First-principles data

DFT-HSE06 gives tetragonal YZn2Ge (space group P4/mmm, No. 123) (+0.8% biaxial strain in the (001) plane) a calculated band gap of 0.0 eV. evGW@r2SCAN gives GaAl2N3 (space group Imm2) a calculated band gap of 5.1 eV. Experiment gives GaAl2N3 (alloy, P63mc) a band gap of 4.87 eV (film, optical transmittance and reflectance). DFT-HSE06 predicts that tetragonal SrAuCuGe2 (space group I-4m2, No. 119) has a calculated band gap of 0.0 eV. DD-RSH-CAM+SOC predicts that BaYBS4 (space group C2/m) (on the lattice of BaBiBS4) has a calculated band gap of 3.4 eV. B1WC predicts that monoclinic ordered ZnS0.25Se0.75 (space group Cm, No. 8) (-1% biaxial strain in the (001) plane) has a calculated band gap of 2.4 eV. TPSSh gives tetragonal MgCu2GeTe4 (space group I-42m, No. 121) (on the lattice of MgCu2SiTe4) (remark: doubtful) a calculated band gap of 0.7 eV. DFT-HSE06 predicts that monoclinic Nb9Fe2Ru (space group C2/m, No. 12) (-1% biaxial strain in the (001) plane) has a calculated band gap of 0.0 eV. DFT-HSE06 predicts that orthorhombic TiSi3C4 (space group Amm2, No. 38) (+1.5% uniaxial strain along [010]) has a calculated band gap of 2.4 eV.